Simulation summary

Compound & Symmetry & System & Method & Calculated direct band gap [eV] & experiment \\
\hline
orthorhombic LiAgGeO$_3$ & Pmm2, no. 25 & under uniaxial strain of -0.5% in the [001] direction & vdW-DF-cx & 1.053 & - \\
cubic sodium arsenide (Na$_3$As) & Fm-3m, no. 225 & under uniaxial strain of -1.5% in the [110] direction, other dimensions fixed & DFT-PBEsol & 0.248 & - \\
Cu3VSe2S2 & Cmm2 & - & DFT-HSE06 & 2.296 & - \\
Zn2STe & P3m1 & - & r²SCAN+D3(BJ) & 0.761 & - \\
monoclinic Pb$_3$Si$_3$N$_8$ & Pm, no. 6 & - & DFT-HSE06 & 1.345 & - \\
orthorhombic ordered Ge$_{0.75}$Si$_{0.25}$O$_2$ & Cmmm, no. 65 & (001) biaxial strain, ε = +2% & HSE06@PBE & 3.936 & - \\
monoclinic YSc$_4$InN$_6$ & C2/m, no. 12 & +2.4% biaxial strain parallel to (001), zero out-of-plane strain & DFT-PBEsol & 1.417 & - \\
tetragonal ordered Ba$_{0.5}$Sr$_{0.5}$TiO$_3$ & P4/mmm, no. 123 & under uniaxial strain of +0.8% in the [001] direction & SCAN & 2.386 & Ba0.5Sr0.5TiO3 (alloy, Pm-3m): smallest direct gap = 3.96 eV (film, optical transmittance) \\